Computed values

HSE06 run on delafossite silver indium oxide (space group #166), (112̄0) plane strained biaxially by -2% (remark: doubtful) finished: harmonic mean of the directional hole effective masses = 0.806 m0
PBEsol run on 4H-zinc(II) sulfide (remark: without LO-TO splitting) finished: ω_max(Γ) = 338 1/cm; vs measured: ZnS (F-43m): highest zone-centre phonon = 277 cm⁻¹ (Raman scattering at room temperature)
HSE06+D3 run on ZrS2 (space group P63mc), -0.5% biaxial strain in the (0001) plane (remark: doubtful: differences from other cells or methods may come from unequal k-meshes, smearings or other settings) finished: electron effective mass m* = 0.70 m0
HSE06 run on niobium monoselenide (space group #187), fixed NbS cell finished: calculated E_gap = 0.0 eV
LDA run on CrPt₂Ag (space group #123) (remark: doubtful: it includes the strain energy of another functional's geometry) finished: E_f = -0.1 eV atom⁻¹
PBEsol run on CsMnFeCl₆ (space group #149) (remark: not the ground state) finished: density ρ = 2.850 g/cm^3, nearest-neighbor distance averaged over all atoms = 2.515 Å, unit-cell edge length a = 6.311 Å, c lattice constant = 7.710 Å, mean bond length between the Fe site and its 6 nearest neighbours = 2.395 Å
r2SCAN run on Cd₅Mg₂Se₂Te₅ (space group #160) finished: E_f = -0.8 eV atom⁻¹
TASK run on La₄Te₃ (space group #166) finished: density of states within about 0.2 eV of the Fermi energy = 0.764 states/eV per atom
r²SCAN+D3(BJ) run on γ-InSe (space group R3m) finished: calculated E_gap = 0.8 eV; vs measured: band gap = 1.35 eV (at an unstated temperature, from exciton peaks in transmission)
WC run on CaFeNiSi₂ (space group #119), ε_biax = -3% in the (001) plane, all other strains zero finished: density of states within about 0.2 eV of the Fermi energy = 0.440 states/eV per atom, energy relative to the unstrained structure = 27.51 meV/atom, average of the two in-plane principal stresses (tension taken as positive) = -10.57 GPa
HSE06+D3 run on C2Cl4N3P (space group Cmcm), -3% uniaxial strain along [001] finished: cell volume per atom = 20 Å³/atom
MVS run on 2H-YCuO2 (space group P63/mmc), -2.4% biaxial strain in the (10-10) plane finished: calculated E_gap = 2.8 eV; vs measured: unstrained YCuO2 (phase not stated): optical gap = 3.5 eV
HSE06 run on Sr5Cd (space group P4/mmm) finished: minimum optical phonon frequency ω_min at the Γ point (imaginary modes negative) = 35.84 1/cm
HSE06 run on Pb₃CdSnTe₅ (space group #160), ordered R3m structure with 7% unlike-atom pairs finished: calculated E_gap = 0.5 eV
HSE06 run on Pb2SeBr2 (space group R-3m) finished: calculated E_gap = 2.0 eV
r2SCAN run on Ga₂Al₂B₃As₇ (space group #160), fixed Ga₂Al₂B₃P₇ cell finished: nearest-neighbor distance averaged over all atoms = 2.151 Å, average As-site bond length (first coordination sphere) = 2.204 Å
PBEsol run on HfMn₂Zn₃ (space group #123) finished: cell volume per atom = 14 Å³/atom
PET-OMat-S (machine-learned potential) run on Cs₂HfCl₄Br₂ (space group #12) finished: minimum optical phonon frequency ω_min at the Γ point (imaginary modes negative) = 27.81 1/cm
MACE-MPA-0 (machine-learned potential) run on Zn₃Al₂O₆ (space group #160) finished: minimum optical phonon frequency ω_min at the Γ point (imaginary modes negative) = 64.90 1/cm
PBEsol run on CsMg₄SbAs₂ (space group #123) finished: bulk elastic modulus = 26 GPa
GFN1-xTB (tight binding) run on ZrNbS₄ (space group #10) (remark: doubtful: it relaxed to a cell whose proportions differ from the given one's by over 8%) finished: minimum optical phonon frequency ω_min at the Γ point (imaginary modes negative) = 26.23 1/cm
r2SCAN run on AgYF₄ (space group #123) finished: E_f = -3.4 eV atom⁻¹
LDA run on Fe₆AlGe (space group #123) finished: density of states within about 0.2 eV of the Fermi energy = 0.683 states/eV per atom, DOS spin polarization near E_F = -55.63 %, largest local magnetic moment (spin contribution) = 2.246 Bohr magnetons
PBEsol+D3(BJ) run on Ca₂MgAg₄Al₃ (space group #115), fixed Ca₂MgAg₄Ga₃ cell finished: density of states within about 0.2 eV of the Fermi energy = 0.476 states/eV per atom